compound  symmetry  method  volume [Å³ per atom]  observed
Pt3Cu  R-3m  r2SCAN  14  -
Rb3UNp3S8  R-3m, rhombohedral  r2SCAN+rVV10  30  -
hcp Fe  -  r2SCAN  12  Fe (Im-3m): volume 11.64 Å³/atom (10 K, diffraction)
Cs2Pd3ThS6  Fmmm  r2SCAN+rVV10  27  -